According to DFT-PBE, glaserite-type V2ScK3O8 has a ΔE_f of -2.59 eV atom⁻¹. At the HSE06@PBE level, Lu6AlGaO12 in R-3 shows a calculated electronic band gap of 6.06 eV. According to PET-OMat-S (machine-learned potential), Sn_Si (8-fold site) in orthorhombic Ca5Si3 in Fmmm (1-in-12 replacement) has a ΔE_sub of -0.83 eV. According to DFT (LDA), the rhombohedral Sn2AsI(11-20) surface in R-3m (4.2 Å thick film) has an EA of 3.90 eV. At the WC level, the S-Al2CuMg(001) surface (14.1 Å thick film) (remark: doubtful: it includes the strain energy of another functional's geometry) shows a surface formation energy of 1.55 J/m2. According to DFT-PBEsol, cubic GaPtLi2 in F-43m has a mean atomic volume of 13.6 Å³/atom. Measurements on GaPtLi2 (F-43m) find a volume of 13.97 Å³/atom (diffraction). At the DFT-PBE level, cubic TiZrSrBaO6 in F-43m shows an electron effective mass of 0.58 m0. At the DFT-PBE level, neutral V_Ti (site 3 of 3) in monoclinic Ti5W2HfC8 in C2/m (32-atom host supercell) shows an average DOS within approximately ±0.4 eV of the Fermi level of 0.318 states/eV per atom. According to SevenNet-l3i5 (machine-learned potential), Mn9AgIr2N3 in P-3m1 has a Voigt–Reuss–Hill shear modulus of 54.48 GPa, an aggregate Young's modulus Y (VRH) of 151.4 GPa, a largest normal-mode wavenumber at the simulation cell's Brillouin-zone center of 728.0 cm⁻¹, an energy of mixing ΔE_mix (reference states: Mn3IrN and Mn3AgN, both in space group Pm-3m) of -4.064 meV atom⁻¹, a VRH Poisson's ratio of 0.390 and a speed of sound (longitudinal, polycrystalline) of 5.654 km/s. At the DFT-PBEsol level, tetragonal CuW in P4/nmm shows an average DOS within approximately ±0.2 eV of the Fermi level of 0.536 states/eV per atom. At the revPBE+D3(BJ) level, the rhombohedral Al5As4Sb(11-20) surface in R3m (4.1 Å thick film) (remark: doubtful: it includes the strain energy of another functional's geometry) shows a surface formation energy of 0.86 J/m2. According to PBE+D3(BJ), Sn_Ga (site 3 of 4) in trigonal Ga4TeSe2S in P3m1 (1-in-16 replacement) has a lattice constant a of 3.841 Å, a unit cell dimension c of 15.86 Å, a mean dopant-site bond length (CN = 4) of 2.758 Å and a volume change per atom of 0.889 %. At the DFT (LDA) level, a (111)-oriented surface of cubic nickel disilicide (NiSi2) in Fm-3m (12.6 Å thick film) shows a workfunction of 4.78 eV. Experiment gives NiSi2 (Fm-3m) a work function of 5.03 eV. According to revTPSS, Ge substituting for Si in AlTaCSi in R3m (1 in 7) has an average DOS within approximately ±0.4 eV of the Fermi level of 0.281 states/eV per atom. At the DFT-PBEsol level, monoclinic SnIn3 in Cm shows a mean atomic volume of 28.8 Å³/atom. According to DFT-PBEsol, the monoclinic Al5GaTi6(001) surface in C2/m (5.9 Å thick film) has an average DOS within approximately ±0.2 eV of the Fermi level of 1.260 states/eV per atom. According to DFT-PBE, the (010) surface of WMo in Cmmm (11.1 Å film) (remark: doubtful: it includes the strain energy of another functional's geometry) has a surface formation energy of 3.02 J/m2. According to r2SCAN+D3(BJ), monoclinic MoWSe3Te in C2/m has a mean interlayer d-spacing of 6.695 Å. At the rev-vdW-DF2 level, a sheet of MoReS4 in C2/m (2 layers) shows a cleavage energy E_cl of 0.42 J/m2. At the hybrid DFT (HSE06) level, monoclinic Mn2Na6C2AsPO14 in Pm shows a calculated electronic band gap of 3.91 eV. According to MS2, a free-standing 2D crystal of Bi2BrICl4 (remark: doubtful: it includes the strain energy of another functional's geometry) has a ΔE_f of -0.90 eV atom⁻¹. According to optB88-vdW, RuO2 in P42/mnm has an average DOS within approximately ±0.4 eV of the Fermi level of 0.624 states/eV per atom. At the DFT-PBEsol level, rhombohedral Ga3InO6 in R3 shows a calculated maximum gap around the Fermi energy of 1.805 eV and a calculated HOMO-LUMO energy gap ΔE_HL of 1.805 eV. When (In0.25Ga0.75)2O3 (alloy) is measured, the band gap is 4.55 eV (PLD film). At the DFT (r2SCAN) level, bcc sodium shows a mean atomic volume of 37.7 Å³/atom. Experimentally, Na (Im-3m) has a volume of 37.98 Å³/atom (78 K, diffraction). According to MACE-MPA-0 (machine-learned potential), SnGe4Si4C3 in Cm (remark: doubtful: it relaxed to a cell whose proportions differ from the given one's by over 8%) has a Voigt–Reuss–Hill shear modulus of 35.80 GPa, an aggregate Young's modulus Y (VRH) of 94.62 GPa, a largest normal-mode wavenumber at the simulation cell's Brillouin-zone center of 554.8 cm⁻¹ and an energy of mixing ΔE_mix (reference states: Ge5Si4C3 and Sn5Si4C3, both in space group Cm) of 23.41 meV atom⁻¹. At the PBE+D3(BJ) level, a sheet of NiSe in P4/nmm (1 layer) (remark: doubtful) shows a ΔE_f of -0.03 eV atom⁻¹. According to DFT-PBEsol, Si6Sn3Ge2C in P3 has a largest normal-mode wavenumber at the simulation cell's Brillouin-zone center of 655.0 cm⁻¹ and an energy of mixing ΔE_mix (reference states: Si2SnGe and Si2SnC, both in space group P31m) of 27.21 meV atom⁻¹. According to DFT-PBEsol, a neutral H interstitial in TaNbN in P3m1 (27-atom cell, from the pure elements) has a formation enthalpy of -0.01 eV. According to DFT-PBE, the (0001) surface of hcp Mn in P63/mmc (16.1 Å film) (remark: doubtful) has an average nearest-neighbor distance of 2.391 Å, a separation of the film's two opposite outermost atomic planes of 13.90 Å and a shortest interatomic contact of 2.362 Å. At the PBE+D3(BJ) level, neutral V_Te (next to 3 Sb) in rhombohedral BiSbTe3 in R3m (35-atom host supercell) shows an average nearest-neighbor outward relaxation at the defect site of -0.123 Å and a maximum atomic displacement in the host lattice of 0.135 Å. According to DFT-PBEsol, the trigonal AlGaNP(11-20) surface in P3m1 (5.2 Å thick film) has an EA of 4.11 eV. At the PW91 level, Cu substituting for Zn in YPtZn in I4mm (20% Cu) shows an average DOS within approximately ±0.4 eV of the Fermi level of 0.387 states/eV per atom.